[r²SCAN] ThCo2 in P4_2/mmc: volume = 18.5 Å³ per atom
[r²SCAN] W4Ge3 in P4/nmm: volume = 15.3 Å³ per atom
[r²SCAN] Pd3V2Se8 in Pbam: volume = 22.0 Å³ per atom
[r2SCAN+rVV10] Rb3SbTe3Se in R3m: volume = 40.0 Å³ per atom
[r2SCAN+rVV10] MgGe2Bi2 in I4_1/amd: volume = 31.6 Å³ per atom
[r²SCAN] Sc2TaNiOs4B2 in P4/mbm: volume = 13.4 Å³ per atom
[r²SCAN] CoGaB in Pmma: volume = 11.2 Å³ per atom
[r²SCAN] Ir3Cu5 in P4/nmm: volume = 12.6 Å³ per atom
[r²SCAN] cubic Sr2Si in Fm-3m: volume = 37.0 Å³ per atom; vs observed: Sr2Si (Pnma): volume 33.35 Å³/atom (diffraction)
[r2SCAN+rVV10] Ag2RuSiSe5 in P-1, NM calculation: volume = 21.2 Å³ per atom
[r2SCAN+rVV10] Sc4Ge4NO2F27 in Pm: volume = 15.1 Å³ per atom
[r²SCAN] NaFe4Sb12 in P2/m: volume = 24.6 Å³ per atom
[r2SCAN+rVV10] Ge2SiP4 in Pbam: volume = 21.9 Å³ per atom
[r²SCAN] MoAl4C3 in R-3m: volume = 12.3 Å³ per atom
[r2SCAN+rVV10] Zn2PdIrS5 in Pm: volume = 18.3 Å³ per atom
[r2SCAN+rVV10] GeV2O7 in P2_1/c: volume = 14.6 Å³ per atom
[r²SCAN] TmPtScO5 in Cm: volume = 12.0 Å³ per atom
[r²SCAN] Mg2TaO4 in Immm: volume = 11.4 Å³ per atom
[r²SCAN] InZr3N5 in Pm: volume = 14.6 Å³ per atom
[r2SCAN+U] LuMnBO5 in P2_1/c: volume = 10.4 Å³ per atom
[r²SCAN] TaAu2 in I4/mmm: volume = 17.6 Å³ per atom
[r²SCAN] NiMo2N3 in P63/mmc: volume = 9.7 Å³ per atom
[r²SCAN] GdCuZn2Cr8S16 in R3m: volume = 18.5 Å³ per atom
[r2SCAN+U] CuGaCrO4 in Imma: volume = 10.2 Å³ per atom